First-principles data

At the DFT (PBE) level, the (11-20) surface plane of trigonal Zn<sub>3</sub>SSe<sub>2</sub> [P3m1] (film thickness 6.0 Å) shows a γ<sub>surf</sub> of 0.35 J/m^2. At the DFT (PBEsol) level, the (10-10) surface plane of fully lithiated graphite (LiC<sub>6</sub>) (film thickness 3.7 Å) (remark: doubtful: it includes the strain energy of another functional's geometry) shows a γ<sub>surf</sub> of 3.74 J/m^2. According to r2SCAN+rVV10, the (010) surface of Ga4AlAs4Sb [Cm] (4.1 Å film) has a valence band maximum below the vacuum level of 5.44 eV. At the r2SCAN meta-GGA level, rhombohedral ScAlO<sub>3</sub> [R3c] shows an orientationally averaged effective hole mass (harmonic average) of 1.095 m_0. According to DFT (PBE), orthorhombic Zn<sub>2</sub>SeO [Cmmm] has a polycrystalline shear modulus in the Voigt-Reuss-Hill approximation of 26.10 GPa, a Hill-averaged Young's modulus of 70.10 GPa, an ω<sub>max</sub>(Γ) of the simulation cell of 469.6 cm-1, a ΔE<sub>mix</sub> vs. P42/mnm ZnO and P42/mnm ZnSe of 76.65 meV per atom, a Poisson's ratio from the Hill-averaged bulk and shear moduli of 0.343 and a longitudinal acoustic velocity (polycrystalline average) of 4.595 km s⁻¹. At the DFT (PBEsol) level, tetragonal LiFeAs [P4/nmm] shows a magnetization M of 0.12 μ_B/atom. According to revPBE, the (001) surface plane of monoclinic Cd<sub>2</sub>P<sub>3</sub>I [C2/c] (film thickness 11.1 Å) (remark: doubtful: the gap is so narrow that the bands may be crossed or inverted) has a calculated VBM–CBM gap of 0.10 eV. In experiments on bulk Cd2P3I (C2/c), the band gap is 1.74 eV (powder). At the SCAN level, the (11-20) surface plane of rhombohedral NaSbSeTe [R3m] (film thickness 10.6 Å) shows a valence band maximum below the vacuum level of 4.72 eV. According to DFT (PBEsol), Ag on the Zn site in sphalerite (ZnS) (x_Ag = 25%) has a calculated widest band gap in the vicinity of the Fermi level of 1.825 eV and a calculated E<sub>gap</sub> (HOMO-LUMO) of 0.000 eV. In experiments on undoped ZnS (sphalerite, F-43m), the band gap is 3.6 eV. At the r2SCAN meta-GGA level, cubic NaSb<sub>2</sub> [Fd-3m] shows an a-axis lattice constant of 8.977 Å. At the PBE+D3(BJ) level, trigonal HfZrS<sub>2</sub>Te<sub>2</sub> [P3m1] shows a heat of formation of -1.26 eV per atom. At the DFT (PBE) level, orthorhombic ordered Sc<sub>0.6</sub>In<sub>0.4</sub>N [Immm] shows a conduction-band effective mass of 0.47 m_0. According to DFT-LDA, cubic antiperovskite Ni<sub>3</sub>GaN has a density of electronic states g(E) within roughly 0.4 eV on either side of the Fermi level of 0.551 states/eV per atom. At the r2SCAN meta-GGA level, monoclinic PtPdNi<sub>2</sub>Ge<sub>4</sub> [Pm] shows a cell volume per atom of 14.8 Å³ per atom. At the revPBE level, the (100) surface of ZrO2 [C2/m] (19.0 Å film) shows a CBM depth below vacuum of 2.50 eV. Experimentally, ZrO2 (phase not stated) has an electron affinity of 2.4 eV. At the rigid-ion Morse (force field) level, MgZnO2 [Cmmm] shows a ΔE<sub>mix</sub> vs. P42/mnm ZnO and P42/mnm MgO of -0.425 meV per atom. According to SevenNet-0+D3(BJ) (machine-learned potential), monoclinic YNbO<sub>4</sub> [P2/c] has a heat of formation of -3.17 eV per atom. At the DFT (PBE) level, a neutral N monovacancy in rhombohedral HfNbCN [R3m] (28-atom host supercell, chemical potentials taken from the elemental phases) shows a formation energy E<sub>f</sub> of 2.03 eV. According to DFT (PBEsol), the (001) surface plane of B11 TiCu (film thickness 17.5 Å) has a mean NN distance of 2.563 Å, a separation of the film's two opposite outermost atomic planes of 15.72 Å and a shortest nearest-neighbor distance of 2.527 Å. At the DFT (PBEsol) level, rhombohedral PbSnSSe [R3m] shows a bulk modulus of 58 GPa. According to revPBE, triclinic Hf<sub>2</sub>ZrSi<sub>3</sub>O<sub>12</sub> [P1] (remark: doubtful: it includes the strain energy of another functional's geometry) has a heat of formation of -2.83 eV per atom. At the SevenNet-0 (machine-learned potential) level, trigonal RhCo<sub>2</sub> [P-3m1] shows a cell volume per atom of 12.0 Å³ per atom. According to DFT (PBE), a sheet of Ta2Se5 [Pmmn] (1 layer) has a valence band maximum below the vacuum level of 6.12 eV. At the r2SCAN meta-GGA level, the (110) surface plane of zinc blende Si<sub>0.5</sub>Ge<sub>0.5</sub> (H-terminated 9.8 Å slab) shows a CBM depth below vacuum of 3.33 eV. At the r2SCAN meta-GGA level, the (10-10) surface plane of trigonal SiAl<sub>2</sub> [P-3m1] (film thickness 22.2 Å) shows a density of electronic states g(E) within roughly 0.2 eV on either side of the Fermi level of 0.367 states/eV per atom. At the DFT (PBE) level, neutral antisite Si on the Sn sublattice (site 2 of 2) in orthorhombic Sn<sub>4</sub>Ge<sub>2</sub>HfSiO<sub>16</sub> [Fmmm] (24-atom host supercell) shows an average outward breathing displacement of the defect's nearest neighbours of -0.173 Å and a largest displacement of a host atom of 0.228 Å. According to PBE+D3, an isolated sheet of Pb<sub>3</sub>GeI<sub>8</sub> has a valence band maximum below the vacuum level of 6.11 eV. According to GFN1-xTB (tight binding), orthorhombic Si<sub>5</sub>C [Imm2] has a density of electronic states g(E) within roughly 0.4 eV on either side of the Fermi level of 0.086 states/eV per atom. At the r2SCAN meta-GGA level, cubic RbSn<sub>4</sub>P<sub>3</sub>O<sub>12</sub> [F-43c] shows a crystal density of 3.914 g/cc, a mean NN distance of 1.726 Å, an a-axis lattice constant of 14.21 Å and a Rb–neighbour distance averaged over the 12 closest atoms of 2.956 Å. At the r2SCAN meta-GGA level, the (110) surface of AlN [F-43m] (7.7 Å film) shows a γ<sub>surf</sub> of 2.55 J/m^2. At the DFT-LDA level, the (11-20) surface plane of wurtzite MgTe (film thickness 9.2 Å) shows a CBM depth below vacuum of 3.66 eV. According to MACE-MPA-0 (machine-learned potential), the (110) surface plane of orthorhombic ordered Ge<sub>0.5</sub>Si<sub>0.5</sub>O<sub>2</sub> [C222<sub>1</sub>] (film thickness 15.2 Å) has a γ<sub>surf</sub> of 0.92 J/m^2.